DFT results

NbMoN$_{2}$ (niobium molybdenum nitride) (P$\bar{3}$m1), (11$\bar{2}$0) in-plane biaxial strain of +1% by GGA-PBEsol -> cell parameter a 2.885 Å, c-axis lattice parameter 5.772 Å, ρ$_{calc}$ 8.730 g cm⁻³, average distance from each atom to its closest neighbor 2.188 Å, shortest bond length from Mo to its first coordination sphere 2.178 Å, first-shell Mo bond distance (max.) 2.182 Å
CsRbCd$_{2}$F$_{6}$ (cesium rubidium cadmium fluoride) (Fm$\bar{3}$m), uniaxial [111] strain of +1% by GGA-PBE -> cell parameter a 9.075 Å, ρ$_{calc}$ 4.952 g cm⁻³, average distance from each atom to its closest neighbor 2.454 Å, shortest bond length from F to its first coordination sphere 2.269 Å, first-shell F bond distance (max.) 2.269 Å, mean transverse strain ε$_{trans}$ -0.343 %
La$_{2}$Ag$_{2}$Mn$_{3}$O$_{10}$ (lanthanum silver manganese oxide) (I4/mmm) by PBE+U -> cell parameter a 3.818 Å, c-axis lattice parameter 28.36 Å
intermetallic KFe$_{6}$Au$_{4}$ (Fddd) by GGA-PBE -> cell parameter a 7.628 Å, cell parameter along the b axis 9.769 Å, c-axis lattice parameter 21.10 Å
Pt$_{4}$S$_{3}$Se$_{5}$ (P3m1), P3m1 site ordering, fraction of unlike pairs = 25% by r2SCAN+D3(BJ) -> cell parameter a 3.660 Å, c-axis lattice parameter 20.77 Å, ρ$_{calc}$ 8.761 g cm⁻³, average distance from each atom to its closest neighbor 2.464 Å
SiGe (Pmma), (010) in-plane biaxial strain of -1% by GGA-PBEsol -> cell parameter a 3.888 Å, cell parameter along the b axis 3.957 Å, c-axis lattice parameter 5.492 Å, ρ$_{calc}$ 3.958 g cm⁻³, average distance from each atom to its closest neighbor 2.376 Å, shortest bond length from Ge to its first coordination sphere 2.401 Å
KMoS$_{2}$ (potassium molybdenum sulfide) (P$\bar{1}$), uniaxial [100] strain of -1% by GGA-PBEsol -> cell parameter a 6.688 Å, cell parameter along the b axis 6.880 Å, c-axis lattice parameter 7.491 Å, ρ$_{calc}$ 4.374 g cm⁻³, average distance from each atom to its closest neighbor 2.540 Å, shortest bond length from S to its first coordination sphere 2.359 Å
TlGaSeTe (P3m1), (0001) in-plane biaxial strain of -1.2% by PBE+D3(BJ) -> cell parameter a 4.045 Å, c-axis lattice parameter 16.74 Å, ρ$_{calc}$ 6.728 g cm⁻³, average distance from each atom to its closest neighbor 2.657 Å, shortest bond length from Tl to its first coordination sphere 2.623 Å, first-shell Tl bond distance (max.) 2.864 Å
Ga5AlN5P (P3m1) by GGA-PBEsol -> cell parameter a 3.260 Å, c-axis lattice parameter 16.22 Å, ρ$_{calc}$ 5.304 g cm⁻³, average distance from each atom to its closest neighbor 1.970 Å
ferroelectric sodium nitrite, (100) in-plane biaxial strain of -3.6% by GGA-PBEsol -> cell parameter a 3.695 Å, cell parameter along the b axis 5.223 Å, c-axis lattice parameter 5.321 Å, ρ$_{calc}$ 2.231 g cm⁻³, average distance from each atom to its closest neighbor 1.559 Å, shortest bond length from O to its first coordination sphere 1.266 Å [experiment: NaNO2 (Imm2): a = 3.665, b = 5.358, c = 5.67 Å (diffraction, on the paper's own axes); unstrained NaNO2 (Imm2): density = 2.168 g/cm³ (given as specific gravity)]
InAl$_{5}$Sb$_{6}$ (indium aluminum antimonide) (C222), uniaxial [100] strain of +1.2% by GGA-PBEsol -> cell parameter a 6.299 Å, cell parameter along the b axis 18.59 Å, c-axis lattice parameter 6.201 Å, ρ$_{calc}$ 4.484 g cm⁻³, average distance from each atom to its closest neighbor 2.686 Å, shortest bond length from Al to its first coordination sphere 2.671 Å
gadolinium vanadate (I4$_{1}$/amd), (001) in-plane biaxial strain of -2% by GGA-PBE -> cell parameter a 7.134 Å, c-axis lattice parameter 6.457 Å, ρ$_{calc}$ 5.501 g cm⁻³, average distance from each atom to its closest neighbor 1.817 Å, shortest bond length from O to its first coordination sphere 1.718 Å, first-shell O bond distance (max.) 1.718 Å [experiment: unstrained GdVO4 (I41/amd): a = 7.223, c = 6.374 Å (293 K, diffraction); unstrained GdVO4 (zircon, I41/amd): density = 5.48 g/cm³ (single crystal)]
SiSn (Imm2), uniaxial [100] strain of +2% by GGA-PBEsol -> cell parameter a 4.304 Å, cell parameter along the b axis 4.245 Å, c-axis lattice parameter 29.71 Å, ρ$_{calc}$ 4.490 g cm⁻³, average distance from each atom to its closest neighbor 2.570 Å, shortest bond length from Si to its first coordination sphere 2.468 Å
O3-lithium nickel oxide, (0001) in-plane biaxial strain of -0.8% by GGA-PBEsol -> cell parameter a 2.835 Å, c-axis lattice parameter 14.07 Å, ρ$_{calc}$ 4.966 g cm⁻³, average distance from each atom to its closest neighbor 1.978 Å, shortest bond length from Ni to its first coordination sphere 1.941 Å, first-shell Ni bond distance (max.) 1.941 Å [experiment: unstrained LiNiO2 (layered, R-3m): density = 4.8 g/cm³ (theoretical (crystallographic) density); unstrained LiNiO2 (α-NaFeO2 type, R-3m): a = 2.878, c = 14.19 Å]
MnCoAgGe (manganese cobalt silver germanide) (F$\bar{4}$3m) by GGA-PBEsol -> cell parameter a 5.998 Å, ρ$_{calc}$ 9.059 g cm⁻³, average distance from each atom to its closest neighbor 2.597 Å
D03 Fe$_{3}$Ga (Fm$\bar{3}$m), ISPIN = 1 by GGA-PBEsol -> cell parameter a 5.563 Å, ρ$_{calc}$ 9.154 g cm⁻³, average distance from each atom to its closest neighbor 2.409 Å [experiment: Fe3Ga (Fm-3m): a = 5.812 Å]
CaGdPt$_{2}$B$_{2}$ (calcium gadolinium platinum boride) (Pmc2$_{1}$) by PBE+U -> cell parameter a 4.372 Å, cell parameter along the b axis 7.271 Å, c-axis lattice parameter 6.549 Å
HgZn$_{3}$SeTe$_{3}$ (P3m1), under 3 GPa by r²SCAN -> cell parameter a 4.226 Å, c-axis lattice parameter 14.08 Å, ρ$_{calc}$ 6.545 g cm⁻³, average distance from each atom to its closest neighbor 2.577 Å, average Hg-site bond length (4 nearest neighbors) 2.707 Å
Sr3MnGe5O14 (P321) by PBE+U -> cell parameter a 8.385 Å, c-axis lattice parameter 5.292 Å
InAlSb$_{2}$ (indium aluminum antimonide) (P3m1), uniaxial [11$\bar{2}$0] strain of +2% by r²SCAN -> cell parameter a 4.486 Å, c-axis lattice parameter 7.379 Å, ρ$_{calc}$ 4.910 g cm⁻³, average distance from each atom to its closest neighbor 2.720 Å, shortest bond length from In to its first coordination sphere 2.797 Å, first-shell In bond distance (max.) 2.842 Å
Sn$_{3}$Si (tin silicide) (P3m1) by GGA-PBE -> cell parameter a 4.469 Å, c-axis lattice parameter 7.393 Å, ρ$_{calc}$ 4.989 g cm⁻³, average distance from each atom to its closest neighbor 2.694 Å
Ga$_{4}$NPSb$_{2}$ (R3m), under 1 GPa by r²SCAN -> cell parameter a 3.935 Å, c-axis lattice parameter 39.00 Å, ρ$_{calc}$ 5.405 g cm⁻³, average distance from each atom to its closest neighbor 2.301 Å, average first-shell bond length around the Ga site 2.417 Å
SnSi3 (P-4m2) by GGA-PBEsol -> cell parameter a 4.025 Å, c-axis lattice parameter 5.732 Å, ρ$_{calc}$ 3.629 g cm⁻³, average distance from each atom to its closest neighbor 2.432 Å, shortest bond length from Si to its first coordination sphere 2.391 Å, first-shell Si bond distance (max.) 2.556 Å
Al$_{2}$AsSb (R3m), (0001) in-plane biaxial strain of -1.6% by GGA-PBE -> cell parameter a 4.163 Å, c-axis lattice parameter 20.94 Å, ρ$_{calc}$ 3.974 g cm⁻³, average distance from each atom to its closest neighbor 2.528 Å, shortest bond length from Al to its first coordination sphere 2.485 Å, first-shell Al bond distance (max.) 2.686 Å